Simulation summary

Within MACE-MPA-0 (machine-learned potential), AuGaSe$_2$ [P3m1, no. 156] is found to have a Voigt–Reuss–Hill shear modulus of 7.47 GPa, a Young's modulus (Voigt–Reuss–Hill average) of 21.26 GPa, a C11 of 49.61 GPa, a C12 of 36.82 GPa, a C13 of 43.18 GPa and a C33 of 84.10 GPa.
cubic CdSe [F$\bar{4}$3m, no. 216] was studied in PBE+D3(BJ), where its Voigt–Reuss–Hill shear modulus equals 14.14 GPa, its Young's modulus (Voigt–Reuss–Hill average) equals 38.83 GPa, its C11 equals 61.15 GPa, its C12 equals 45.62 GPa and its C44 equals 21.12 GPa. In the lab, CdSe (F-43m) shows a Young's modulus of 53 GPa (film, on GaSb (211)B substrate, nanoindentation). In the lab, CdSe (P63mc) shows a shear modulus of 15 GPa (polycrystal, 298 K).
Pb3SSeTe [P3m1] was studied in GGA-PBEsol, where its Voigt–Reuss–Hill shear modulus equals 29.41 GPa, its Young's modulus (Voigt–Reuss–Hill average) equals 74.26 GPa, its C11 equals 89.77 GPa, its C12 equals 27.02 GPa and its C13 equals 40.45 GPa.
Within PBE+D3, γ-CuI [F-43m] is found to have a Voigt–Reuss–Hill shear modulus of 12.49 GPa, a Young's modulus (Voigt–Reuss–Hill average) of 34.36 GPa, a C11 of 55.05 GPa, a C12 of 41.67 GPa and a C44 of 18.94 GPa. In the lab, it shows a C11 of 45.1 GPa (sphalerite), a C12 of 30.7 GPa (sphalerite) and a C44 of 18.2 GPa (sphalerite).
Within PET-OMat-S (machine-learned potential), Rh$_2$TaV [P4/mmm, no. 123] is found to have a Voigt–Reuss–Hill shear modulus of 88.94 GPa, a Young's modulus (Voigt–Reuss–Hill average) of 235.3 GPa, a C11 of 365.2 GPa, a C12 of 119.6 GPa, a C13 of 172.9 GPa and a C33 of 334.4 GPa.
Within MACE-MPA-0 (machine-learned potential), Al$_2$B$_6$Cu [R$\bar{3}$m, no. 166] is found to have a Voigt–Reuss–Hill shear modulus of 50.62 GPa, a Young's modulus (Voigt–Reuss–Hill average) of 139.4 GPa, a C11 of 341.3 GPa, a C12 of 163.0 GPa, a C13 of 91.49 GPa and a C33 of 336.4 GPa.
Within GGA-PBEsol, GaAl2B2As5 [Imm2] is found to have a Voigt–Reuss–Hill shear modulus of 55.45 GPa, a Young's modulus (Voigt–Reuss–Hill average) of 138.1 GPa, a ν$_H$ of 0.245, an empirically estimated Vickers hardness of 8.373 GPa and a longitudinal wave speed c$_L$ in a polycrystal of 5.978 km s⁻¹.
As [Pm-3m] was studied in SevenNet-0 (machine-learned potential), where its Voigt–Reuss–Hill shear modulus equals 48.09 GPa, its Young's modulus (Voigt–Reuss–Hill average) equals 119.6 GPa, its C11 equals 243.1 GPa, its C12 equals -5.00 GPa, its C44 equals 22.29 GPa and its ν$_H$ equals 0.243. Experiment gives As (R-3m) a Young's modulus of 75.8 GPa.
alpha-Al$_2$O$_3$ [R$\bar{3}$c, no. 167] was studied in r²SCAN, where its Voigt–Reuss–Hill shear modulus equals 165.0 GPa, its Young's modulus (Voigt–Reuss–Hill average) equals 407.6 GPa, its C11 equals 500.1 GPa, its C12 equals 163.1 GPa and its C13 equals 119.6 GPa. When Al2O3 (R-3c) is measured, the shear modulus is 162 GPa (isotropic average), the Young's modulus is 380 GPa (α), the C11 is 496 GPa (α, single crystal), the C12 is 164 GPa (corundum, single crystal, 293 K, ultrasonic) and the C13 is 114.7 GPa (sapphire, single crystal, 298 K, pulse-echo and cw resonance).
Within PET-OMAD-S+D3(BJ) (machine-learned potential), ordered SnSe$_{0.75}$S$_{1.25}$ [Cm, no. 8] is found to have a Voigt–Reuss–Hill shear modulus of 23.69 GPa, a Young's modulus (Voigt–Reuss–Hill average) of 59.94 GPa and a ν$_H$ of 0.265.
ordered AlAs$_{0.5}$Sb$_{0.5}$ [P$\bar{4}$m2, no. 115] was studied in r²SCAN, where its Voigt–Reuss–Hill shear modulus equals 37.87 GPa, its Young's modulus (Voigt–Reuss–Hill average) equals 94.96 GPa, its C11 equals 122.0 GPa, its C12 equals 24.20 GPa and its C13 equals 46.71 GPa.
AgLi$_2$Sn [Fm$\bar{3}$m, no. 225] was studied in PET-OMat-S (machine-learned potential), where its Voigt–Reuss–Hill shear modulus equals 17.81 GPa, its Young's modulus (Voigt–Reuss–Hill average) equals 46.76 GPa, its C11 equals 47.91 GPa, its C12 equals 38.39 GPa, its C44 equals 39.40 GPa and its ν$_H$ equals 0.312.
Within PBE+D3, antifluorite Mg$_2$Si is found to have a Voigt–Reuss–Hill shear modulus of 47.91 GPa, a Young's modulus (Voigt–Reuss–Hill average) of 112.2 GPa, a C11 of 120.2 GPa, a C12 of 25.19 GPa and a C44 of 48.17 GPa. In experiments on it, the shear modulus is 47.6 GPa (Voigt average from measured stiffnesses), the Young's modulus is 117.7 GPa, the C11 is 121 GPa, the C12 is 22 GPa and the C44 is 46.4 GPa (sound velocities).
AgNi [P4/mmm, no. 123] was studied in PET-OMat-S (machine-learned potential), where its Voigt–Reuss–Hill shear modulus equals 45.29 GPa, its Young's modulus (Voigt–Reuss–Hill average) equals 121.9 GPa, its C11 equals 204.9 GPa, its C12 equals 77.19 GPa, its C13 equals 117.1 GPa and its C33 equals 152.7 GPa.
Within PET-MAD-S 1.6 (machine-learned potential), ordered Ga$_{0.4}$In$_{0.6}$P$_{0.6}$As$_{0.4}$ [Imm2, no. 44] is found to have a Voigt–Reuss–Hill shear modulus of 35.18 GPa and a Young's modulus (Voigt–Reuss–Hill average) of 89.18 GPa.
rock-salt BrNa [Fm$\bar{3}$m, no. 225] was studied in revPBE, where its Voigt–Reuss–Hill shear modulus equals 9.72 GPa, its Young's modulus (Voigt–Reuss–Hill average) equals 24.28 GPa, its energy relative to the CsCl-type phase equals -141.5 meV atom⁻¹, its ν$_H$ equals 0.248, its longitudinal wave speed c$_L$ in a polycrystal equals 3.166 km s⁻¹ and its transverse acoustic velocity v$_T$ in polycrystalline form equals 1.832 km s⁻¹. Measurements on it find a shear modulus of 11.6 GPa, a Young's modulus of 29 GPa, a Poisson's ratio of 0.264 (rock salt, 295 K, Hill average of single-crystal elastic constants, ultrasonic pulse), a longitudinal speed of sound of 3.357 km/s (rock salt, 298 K, Hill average of single-crystal elastic constants, ultrasonic pulse) and a transverse speed of sound of 1.928 km/s (rock salt, 298 K, Hill average of single-crystal elastic constants, ultrasonic pulse).
AlP [R-3m] was studied in GFN1-xTB (tight binding), where its Voigt–Reuss–Hill shear modulus equals 26.01 GPa, its Young's modulus (Voigt–Reuss–Hill average) equals 67.52 GPa, its C11 equals 83.20 GPa, its C12 equals 34.29 GPa, its C13 equals 35.83 GPa and its C33 equals 135.7 GPa.
Within GFN1-xTB (tight binding), In6P5As [R3] is found to have a Voigt–Reuss–Hill shear modulus of 23.78 GPa, a Young's modulus (Voigt–Reuss–Hill average) of 63.57 GPa, a C11 of 98.42 GPa, a C12 of 50.08 GPa, a C13 of 42.06 GPa and a C33 of 120.0 GPa.
C$_3$ScTl$_3$ [P6$_3$/mmc, no. 194] was studied in PET-OMat-S (machine-learned potential), where its Voigt–Reuss–Hill shear modulus equals 36.73 GPa, its Young's modulus (Voigt–Reuss–Hill average) equals 96.06 GPa, its C11 equals 174.9 GPa, its C12 equals 85.18 GPa, its C13 equals 44.50 GPa and its C33 equals 99.00 GPa.
Within MACE-MPA-0 (machine-learned potential), BiKO$_6$Sn$_2$ [P4/mmm, no. 123] is found to have a Voigt–Reuss–Hill shear modulus of 74.07 GPa, a Young's modulus (Voigt–Reuss–Hill average) of 189.3 GPa, a C11 of 245.7 GPa, a C12 of 75.33 GPa, a C13 of 87.51 GPa and a C33 of 289.9 GPa.
Co$_8$IrTa$_2$Ti [Cm, no. 8] was studied in PET-OMat-S (machine-learned potential), where its Voigt–Reuss–Hill shear modulus equals 119.4 GPa and its Young's modulus (Voigt–Reuss–Hill average) equals 301.1 GPa.
3C-CSi [F$\bar{4}$3m, no. 216] was studied in GGA-PBEsol, where its Voigt–Reuss–Hill shear modulus equals 185.3 GPa, its Young's modulus (Voigt–Reuss–Hill average) equals 434.9 GPa, its C11 equals 388.9 GPa, its C12 equals 138.4 GPa and its C44 equals 241.0 GPa. As measured, CSi (F-43m) has a shear modulus of 192 GPa (zinc blende (3C, beta), quoted earlier experiment), a Young's modulus of 420 GPa (β), a C11 of 395 GPa (3C, single crystal), a C12 of 142 GPa (zinc blende (3C, beta), quoted earlier experiment) and a C44 of 256 GPa (β, single crystal, 298 K).
beta-As$_2$Mg$_3$ was studied in GGA-PBE, where its Voigt–Reuss–Hill shear modulus equals 22.86 GPa, its Young's modulus (Voigt–Reuss–Hill average) equals 60.02 GPa, its C11 equals 96.92 GPa, its C12 equals 45.94 GPa and its C13 equals 26.99 GPa.
As$_2$CoV [Pmn2$_1$, no. 31] was studied in MACE-MPA-0 (machine-learned potential), where its Voigt–Reuss–Hill shear modulus equals 69.81 GPa, its Young's modulus (Voigt–Reuss–Hill average) equals 177.4 GPa, its ν$_H$ equals 0.271, its longitudinal wave speed c$_L$ in a polycrystal equals 5.499 km s⁻¹, its transverse acoustic velocity v$_T$ in polycrystalline form equals 3.082 km s⁻¹ and its θ$_D$ from elastic constants equals 417.2 K.
Within GGA-PBE, AlBNP [P3m1, no. 156] is found to have a Voigt–Reuss–Hill shear modulus of 115.2 GPa, a Young's modulus (Voigt–Reuss–Hill average) of 280.1 GPa, a C11 of 359.8 GPa, a C12 of 77.97 GPa and a C13 of 55.08 GPa.
Ca2AsCl [P3m1] was studied in PET-MAD-S 1.6 (machine-learned potential), where its Voigt–Reuss–Hill shear modulus equals 9.65 GPa, its Young's modulus (Voigt–Reuss–Hill average) equals 26.58 GPa, its C11 equals 62.43 GPa, its C12 equals 22.19 GPa, its C13 equals 22.58 GPa and its C33 equals 64.69 GPa.
Br$_6$Cs$_2$Sn [Fm$\bar{3}$m, no. 225] (using the Cs$_2$SnI$_6$ cell parameters) was studied in DFT-LDA, where its Voigt–Reuss–Hill shear modulus equals 2.02 GPa, its Young's modulus (Voigt–Reuss–Hill average) equals 4.19 GPa, its C11 equals 5.19 GPa, its C12 equals -0.33 GPa and its C44 equals 1.64 GPa.
Within GGA-PBE, CuKO [P4/mmm, no. 123] is found to have a Voigt–Reuss–Hill shear modulus of 23.69 GPa, a Young's modulus (Voigt–Reuss–Hill average) of 59.95 GPa, a highest zone-center phonon frequency of the computed cell of 766.4 cm⁻¹, a ν$_H$ of 0.265, a longitudinal wave speed c$_L$ in a polycrystal of 4.731 km s⁻¹ and a transverse acoustic velocity v$_T$ in polycrystalline form of 2.675 km s⁻¹.
zinc-blende AsIn [F$\bar{4}$3m, no. 216] was studied in PET-OMat-S (machine-learned potential), where its Voigt–Reuss–Hill shear modulus equals 26.13 GPa, its Young's modulus (Voigt–Reuss–Hill average) equals 66.56 GPa and its ΔE relative to the WZ phase equals -3.08 meV atom⁻¹. Experiment gives AsIn (F-43m) a shear modulus of 28 GPa and a Young's modulus of 74 GPa.
Within LDA+SOC, 2H-Te$_2$W [P6$_3$/mmc, no. 194] is found to have a Voigt–Reuss–Hill shear modulus of 38.71 GPa, a Young's modulus (Voigt–Reuss–Hill average) of 90.26 GPa, a C11 of 147.4 GPa, a C12 of 26.47 GPa and a C13 of 13.97 GPa. Experiment gives Te2W (Pmn21) a Young's modulus of 149.1 GPa (monolayer).
wurtzite AsGa was studied in GGA-PBE, where its Voigt–Reuss–Hill shear modulus equals 39.96 GPa, its Young's modulus (Voigt–Reuss–Hill average) equals 98.34 GPa, its C11 equals 120.2 GPa, its C12 equals 37.94 GPa and its C13 equals 23.19 GPa. Experimentally, AsGa (F-43m) has a shear modulus of 46.6 GPa and a Young's modulus of 117 GPa.
HfN$_4$V$_3$ [P4/mmm, no. 123] was studied in GFN1-xTB (tight binding), where its Voigt–Reuss–Hill shear modulus equals 86.66 GPa, its Young's modulus (Voigt–Reuss–Hill average) equals 228.0 GPa, its C11 equals 363.0 GPa, its C12 equals 148.7 GPa, its C13 equals 115.0 GPa and its C33 equals 373.4 GPa.